Simulation summary

Calculations on rocksalt zinc oxide (space group Fm-3m) (+1.5% isotropic strain within the (001) plane) with PBE+D3(BJ) yield a calculated direct gap E_g,dir of 2.071 eV. Experimentally, unstrained ZnO (P63mc) has a band gap of 3.2 eV (300 K).

Calculations on beta-Si3N4 (space group P63/m) (+2.4% biaxial strain in the (0001) plane) with MACE-MPA-0+D3(BJ) (machine-learned potential) yield a volume of 10.8 A^3/atom. Experimentally, unstrained Si3N4 (P63/m) has a volume of 10.42 Å³/atom (diffraction).

Calculations on Fe7Mn (space group P-6m2) with MEAM (force field) yield a single-crystal elastic constant C44 of 38.88 GPa, a Poisson's ratio (Voigt–Reuss–Hill average) of 0.379, an aggregate compressional wave velocity V_P of 5.400 km/s, a S-wave velocity of the polycrystalline material of 2.387 km/s and a Debye characteristic temperature from elastic data of 352.0 K.

Calculations on TiSnTe4 (space group P2/m) with rev-vdW-DF2 yield a D(E) averaged from about 0.2 eV below to about 0.2 eV above E_F of 0.550 states/eV per atom.

With MACE-MPA-0 (machine-learned potential), we obtain for CaZrO2Se (space group P4/mmm) (remark: without LO-TO splitting) a highest phonon wavenumber at q = 0 (without LO–TO splitting) of 423 cm^-1.

Calculations on a two-dimensional (2D) nanosheet of VSe2 (vanadium diselenide) with DFT-HSE06 yield an EA of 5.21 eV.

Calculations on inverse Heusler Mn2CoSi with DFT-PBE yield a D(E) averaged from about 0.2 eV below to about 0.2 eV above E_F of 0.752 states/eV per atom, a mean Fermi speed of 1.374 10⁵ m/s, a spin polarization ratio near the Fermi energy of 99.55 %, a VRH shear modulus G of 101.6 GPa, an E_VRH of 263.6 GPa and a single-crystal elastic constant C11 of 290.4 GPa.

Calculations on Cd3ZnSe4 (space group Pmc21) with PBE+D3 (remark: doubtful: it includes the strain energy of another functional's geometry) yield an E − E(P21 ordering) of -0.557 meV/atom.

Calculations on AlB2N3 (space group Imm2) (+2.25% shear strain between [010] and [001]) with WC yield a calculated direct gap E_g,dir of 3.147 eV.

Calculations on Na6Mn7O14 (space group R-3) with PBE+U yield a unit-cell edge length a of 8.121 Å and a unit-cell parameter c of 16.26 Å.

Calculations on HfS2 (hafnium disulfide) (space group Pa-3) with optB88-vdW yield a min. optical phonon freq. at Γ (imag. as negative) of -91.01 cm^-1.

With DFT-r2SCAN, we obtain for TiVGa5 (space group Pmc21) (-1% isotropic strain within the (010) plane) a D(E) averaged from about 0.4 eV below to about 0.4 eV above E_F of 0.434 states/eV per atom, an energy relative to the unstrained structure of 2.763 meV/atom and an average in-plane stress (σ_xx + σ_yy)/2 (tensile > 0) of -2.797 GPa.